First-principles data

TlPaO3 [Pm-3m]; r²SCAN; B0 147 GPa
Sc4Zr3O12 [P-1]; r²SCAN; B0 193 GPa
LuPtIn [P-62m]; r²SCAN; B0 118 GPa
Y3Pd [Pnma]; r²SCAN; B0 54 GPa
MgCd2Te3 [Cc]; r²SCAN; B0 39 GPa
PtIn2 [Fm-3m]; r²SCAN; B0 108 GPa
ZnRuO4 [P2/c]; r²SCAN; B0 162 GPa
Sc3OsCu2 [P-3m1]; r²SCAN; B0 118 GPa
MgInGaTe4 [I-4]; r2SCAN+rVV10; B0 30 GPa
Al2TeS2 [I41md]; r²SCAN; B0 31 GPa
LiCa2Ge2 [C2/m]; r²SCAN; B0 43 GPa
Ti2NbMo2 [R-3m]; r²SCAN; B0 178 GPa
AgCd2GaTe4 [I-42m]; r2SCAN+rVV10; B0 46 GPa
Sc5SbTe5 [C2/m]; r²SCAN; B0 56 GPa
CrN2 [P63/mmc]; r²SCAN; B0 343 GPa [measured: bulk modulus 286 GPa (in situ high-pressure X-ray diffraction)]
Zn2SiTe4 [I-42m]; r2SCAN+rVV10; B0 36 GPa
Sr3N2 [P-3m1]; r²SCAN; B0 20 GPa
K2S2O7 [C2/c]; r²SCAN; B0 27 GPa
BaPdS2 [Cmcm]; r²SCAN; B0 45 GPa
ScSbS3 [P21/m]; r2SCAN+rVV10; B0 36 GPa
Zr5CuSn3 [P63/mcm]; r²SCAN; B0 117 GPa
NiAs-type NiSb; r²SCAN; B0 125 GPa
Co3Al2Si3O12 [Ia-3d]; r2SCAN+U+rVV10; B0 192 GPa
Hf9W4As [P63/mmc]; r²SCAN; B0 151 GPa